SnSi7 in P-43m / DFT-LDA (remark: doubtful: the gap is so narrow that the bands may be crossed or inverted) / theoretical band gap: 0.10 eV
HfWO5 in Pmc2_1 / HSE06 hybrid DFT / theoretical band gap: 1.90 eV
MgGeP2 in I-42d / HSE06@PBE / theoretical band gap: 2.05 eV; vs measured: MgGeP2 (sphalerite, F-43m): band gap 2.0 eV
Si2P2O in Cmc2_1 / PBEsol+D3 / theoretical band gap: 1.49 eV
SrSnO3 in Pm-3m, on the lattice of SrTiO3 / GW (G0W0 from LDA) / theoretical band gap: 5.37 eV; vs measured: unstrained SrSnO3 (orthorhombic, Pnma): optical gap 3.88 eV (powder, UV-Vis reflectance)
quartz (SiO2) in P3_221 / HSE06@PBE / theoretical band gap: 7.53 eV; vs measured: band gap 8.9 eV (hexagonal, direct)
orthorhombic SiS2 in Ibam / HSE06 hybrid DFT / theoretical band gap: 3.72 eV
La2ScGaO6 in P2_1/c, at the lattice parameters of La2ScInO6 / DFT (PBEsol) / theoretical band gap: 3.99 eV
ordered Ga0.25Al0.75N in P-43m, sheared by +1.8% between the [001] and [110] axes / GW (G0W0 from PBEsol) / theoretical band gap: 4.73 eV; vs measured: Ga0.25Al0.75N (alloy, wurtzite, P63mc): band gap 5.25 eV (film, 300 K, deep-UV photoluminescence)
VNbO4 in P-421m, -2.4% biaxial strain in the (110) plane, other dimensions held / DFT (PBEsol) / theoretical band gap: 0.00 eV
ordered Zr0.75Hf0.25O2 in P4/mmm, under an applied pressure of 1.5 GPa / r2SCAN meta-GGA / theoretical band gap: 3.88 eV
LaAlTa2S8 in Cm / HSE06@PBE / theoretical band gap: 1.89 eV
ZnHgI4 in P-4m2, -2.4% uniaxial strain along [100], other dimensions held / DFT-LDA / theoretical band gap: 1.55 eV
WMoS4, sheet, +3.2% uniaxial strain along a shortest lattice vector / GFN1-xTB (tight binding) / theoretical band gap: 1.43 eV
4H-GeC, under biaxial strain of +2% in the (0001) plane / GW (G0W0 from PBE) / theoretical band gap: 2.62 eV
AuGaSe2 in P3m1, on the lattice of AuScSe2 / PBE+D3(BJ) / theoretical band gap: 0.00 eV